Computed values

[vdW-DF3-opt2] T′-Nd2CuO4 (remark: 4f moments left out): net spin moment = 0.0 Bohr magnetons per atom
[r2SCAN] CsOH [No. 36]: volume = 19 Å³ per atom
[PBEsol] Co2B [No. 140]: volume = 8 Å³ per atom [experimental value: volume 8.85 Å³/atom (diffraction)]
[LAK] Cd4P2I3 [No. 61]: E_form = -0.5 eV/atom
[r2SCAN] LiIn [Fd-3m]: volume = 20 Å³ per atom [experimental value: volume 19.53 Å³/atom (diffraction)]
[PBE] rock-salt BaS [Fm-3m]: E_form = -2.1 eV/atom [experimental value: formation enthalpy -110 kcal/mol, or -2.39 eV/atom (298 K)]
[vdW-DF-cx] ZrSnS3 [No. 62] (remark: without LO-TO splitting): highest Γ-point phonon frequency = 334 cm^-1 [experimental value: highest zone-centre phonon 331.5 cm⁻¹ (single crystal, 5 K, Raman)]
[PBE+D3] Heusler Pd2HfAl [Fm-3m]: a-axis lattice constant = 6.361 angstrom [experimental value: a = 6.373 Å (polycrystal, powder X-ray diffraction)]
[LDA] CsErZnSe3 [No. 63]: E_form = -1.4 eV/atom
[r2SCAN] YVO4 [No. 141]: static dielectric constant ε_0 = 11 [experimental value: static permittivity 9.9 (polycrystal, microwave dielectric measurement)]
[RPBE] Tl4Nb2S11 [No. 2] (remark: it relaxed far from the starting structure): a-axis lattice constant = 8.897 angstrom, cell length b = 9.928 angstrom, cell length c = 14.020 angstrom, unit-cell parameter α = 74.46 deg, lattice parameter β = 87.58 deg, unit cell angle ∠(a, b) = 84.38 deg
[BLYP] GdRu2 [P63/mmc]: spin moment per Gd atom = 6.97 μ_B, spin moment per Ru atom = 0.14 μ_B
[PBEsol] K2Te [Fm-3m]: a-axis lattice constant = 8.091 angstrom [experimental value: a = 8.152 Å (antifluorite)]
[r²SCAN+D4] delta-CsPbI3 [Pnma]: volume = 46 Å³ per atom [experimental value: volume 44.39 Å³/atom (293 K, diffraction)]
[PBE+D3] CuN3 [No. 88] (remark: of the electrons alone, at long wavelengths): refraction index = 2.40, birefringence = 1.03
[r2SCAN] Ni2TiSn [No. 225]: a-axis lattice constant = 6.067 angstrom [experimental value: a = 6.09 Å (L2_1)]
[PBE+U] Li2MoO4 [R-3]: theoretical energy band gap = 4.4 eV
[PBE0] magnetoplumbite (PbFe12O19): theoretical energy band gap = 3.6 eV [experimental value: band gap 2.3 eV]
[B3LYP] β-MnS [F-43m]: a-axis lattice constant = 5.669 angstrom [experimental value: a = 5.6 Å (zincblende, 298 K, red form)]
[HSE06+D3] L12 Fe3Pt: net spin moment = 2.4 Bohr magnetons per atom [experimental value: saturation moment per atom 2.2 μB (Cu3Au (L1_2) type, ordered, extrapolated to 0 K, magnetization)]
[revTPSS] filled skutterudite PrFe4P12 (remark: 4f moments left out): spin moment per Fe atom = 0.00 μ_B
[PBEsol] Cr3B4 [No. 71]: net spin moment = 0.0 Bohr magnetons per atom
[r²SCAN0] rock-salt HfN [Fm-3m]: bulk elastic modulus = 299 GPa [experimental value: bulk modulus 306 GPa (rock salt)]
[AM05] TlAgSe2 [No. 162]: net spin moment = 0.0 Bohr magnetons per atom
[PBE] Cr2N [P-31m] (remark: in its own antiferromagnetic order): net spin moment = 0.0 Bohr magnetons per atom
[r²SCAN+D4] CsMnBr3 [No. 194] (remark: in its own antiferromagnetic order): net spin moment = 0.0 Bohr magnetons per atom
[r²SCAN+rVV10] K2ZnSn2Se6 [No. 130]: volume = 30 Å³ per atom [experimental value: volume 29.55 Å³/atom (293 K, diffraction)]
[MS2] cryolite-type K3YF6 [No. 14]: E_form = -3.3 eV/atom
[B3LYP] CaZnOS [No. 186]: theoretical minimum direct band gap = 4.16 eV [experimental value: band gap 3.7 eV (hexagonal)]
[vdW-DF2] A15 V3Sn [Pm-3n]: a-axis lattice constant = 5.053 angstrom [experimental value: a = 4.96 Å (beta-W type, polycrystal, X-ray diffraction)]
[HSEsol] hexagonal LiIO3: theoretical minimum direct band gap = 5.28 eV
[optB88-vdW] GdRh [No. 221]: volume = 21 Å³ per atom [experimental value: volume 20.27 Å³/atom (diffraction)]